Calculated properties

Task: estimate the PBE+SOC result for the (001) surface of MgAg2 (space group Immm) (13.3 Å film).
Answer: work function 3.91 eV

Task: estimate the PBE+D3(BJ) result for a two-dimensional structure of TaSeTe (space group #160) (layer number N = 1) (remark: doubtful).
Answer: work function 5.13 eV

Q: What does DFT (PBE) give for a (10-10) surface slab of titanium (≈11 Å thick, Ti → Ta substitution at the outermost Ti sites)?
A: The work function is 3.92 eV.

Task: estimate the DFT (PBE) result for the (001) Ni3Sn4 surface (space group #12) (film thickness 10.2 Å).
Answer: work function 4.27 eV

Q: What does DFT (PBEsol) give for the (110) Zr2PtZn surface (space group #99) (film thickness 4.7 Å)?
A: The work function is 4.07 eV.

Task: estimate the DFT (PBEsol) result for the (10-10) surface of Hf2S (space group P63/mmc) (11.7 Å film).
Answer: work function 3.98 eV

Task: estimate the DFT (PBE) result for a (110) surface slab of HfCoSi (~8 Å thick, indexed on the ordered crystal's axes).
Answer: work function 3.74 eV

Q: What does DFT (PBE) give for the (001) B20 manganese monogermanide surface (film thickness 4.8 Å)?
A: The work function is 4.51 eV.

Q: What does DFT (PBE) give for a two-dimensional structure of 1T-tantalum disulfide (5-layer-thick film)?
A: The work function is 5.14 eV.
Experimentally, TaS2 (P-3m1) has a work function of 5.2 eV.

Q: What does DFT (r2SCAN) give for the (001) surface of Ti2VN3 (space group I4/mmm) (6.3 Å film)?
A: The work function is 2.89 eV.

Q: What does WC give for the (11-20) Ti2CN surface (space group #166) (film thickness 7.5 Å)?
A: The work function is 3.35 eV.

Q: What does DFT (PBEsol) give for the (110) surface of NbP (space group I41md) (4.7 Å film)?
A: The work function is 4.70 eV.

Q: What does DFT (LDA) give for the (001) FeTi2S4 surface (space group #12) (film thickness 15.0 Å) (remark: doubtful)?
A: The work function is 5.24 eV.

Q: What does DFT (r2SCAN) give for a (110) surface slab of LaCu2In (≈7 Å thick, In → Au substitution at the outermost In sites)?
A: The work function is 3.02 eV.

Task: estimate the rev-vdW-DF2 result for a (110) surface slab of Au5Ag (~8 Å thick ({210} of the parent cubic lattice), outermost Au replaced by Pt).
Answer: work function 5.51 eV

Task: estimate the DFT (LDA) result for the (111) Al3Zn surface (space group #221) (film thickness 7.0 Å).
Answer: work function 4.28 eV

Task: estimate the DFT (PBEsol) result for the (010) Ti2CoCu surface (space group #11) (film thickness 7.5 Å).
Answer: work function 3.16 eV

Task: estimate the DFT (PBE) result for In_Sn in a sheet of TiSn2Se6 (1 in every 6 substituted).
Answer: work function 5.90 eV

Q: What does DFT (PBEsol) give for the (001) perovskite YTiO3 surface (space group #62) (film thickness 10.4 Å)?
A: The work function is 3.06 eV.

Task: estimate the r2SCAN+rVV10 result for the (110) Ru2PtNi2Al5 surface (space group #123) (film thickness 8.5 Å).
Answer: work function 4.88 eV

Q: What does DFT (PBEsol) give for a (010) surface slab of PdNiSi2 (~11 Å thick, indexed on the ordered crystal's axes, outermost Si replaced by Ge)?
A: The work function is 4.67 eV.

Q: What does rev-vdW-DF2 give for the (100) RuCuAl4 surface (space group #97) (film thickness 8.9 Å)?
A: The work function is 4.40 eV.

Task: estimate the DFT (r2SCAN) result for the (11-20) surface of MoN (space group P63/mmc) (7.1 Å film).
Answer: work function 4.23 eV
When MoN (phase not stated) is measured, the work function is 5.33 eV (capacitor top electrode material).

Q: What does rev-vdW-DF2 give for the (11-20) surface of TaNbC (space group P3m1) (6.2 Å film)?
A: The work function is 3.81 eV.